DFT results

Task: estimate the r2SCAN+U result for As2FeNaO7 [P-1].
Answer: density ρ 3.87 g/cm³ and energy above the convex hull of competing phases 19 meV/atom

Task: estimate the r²SCAN result for BaCuSe3Y [Pnma].
Answer: net magnetization 0.00 μB per atom

Q: What does r²SCAN give for C54 niobium disilicide?
A: The ΔHf is -0.51 eV per atom.
In the lab, NbSi2 (P6222) shows a formation enthalpy of -32.1 kcal/mol (298 K).

Task: estimate the r²SCAN result for Al3BiTe6 [P-31c].
Answer: bulk modulus B 10 GPa

Q: What does HSE give for Be3MgS6Zn2 [Pna2_1]?
A: The calculated Eg^dir is 4.89 eV.

Q: What does r²SCAN give for Cr4Mo4Re4Si23 [C2]?
A: The G-modulus is 164 GPa and the E-modulus is 396 GPa.

Task: estimate the r2SCAN+rVV10 result for calcium orthostannate [Pbam].
Answer: bulk modulus B 136 GPa
In the lab, it shows a bulk modulus of 125 GPa (orthorhombic Pb2PtO4-type, 300 K, high-pressure synchrotron powder XRD).

Task: estimate the r2SCAN+rVV10 result for BiLa6O12Y [R-3].
Answer: calculated Eg 3.30 eV